Computed values

orthorhombic SrV10O15 [Cmce], +2% uniaxial strain parallel to [010] by DFT (r2SCAN) => volume per atom 10 Å³/atom [experimental value: unstrained SrV10O15 (Cmce): volume = 10.29 Å³/atom (diffraction)]
Ta2WCo5 [Pmmm], at 4 GPa by EAM (force field) (remark: doubtful: it relaxed to a cell whose proportions differ from the given one's by over 8%) => volume per atom 13 Å³/atom
monoclinic Co3CuAl4 [P2/m], +1.2% uniaxial strain parallel to [001] by DFT (PBEsol) => volume per atom 12 Å³/atom
monoclinic Ba2BiNbO6 [C2/m] by OFR2 => volume per atom 16 Å³/atom
monoclinic Ca2MoAgO6 [C2/m] by optB88-vdW => volume per atom 13 Å³/atom
Ti4Nb4Ta4CoCu3 [P-43m] by MACE-MPA-0 (machine-learned potential) => volume per atom 16 Å³/atom
polar orthorhombic zirconium dioxide by DFT (PBEsol) => volume per atom 11 Å³/atom [experimental value: volume = 11.28 Å³/atom (diffraction)]
Sr2IrPt3In4 [P-4m2], at 3 GPa by hybrid DFT (HSE06) => volume per atom 22 Å³/atom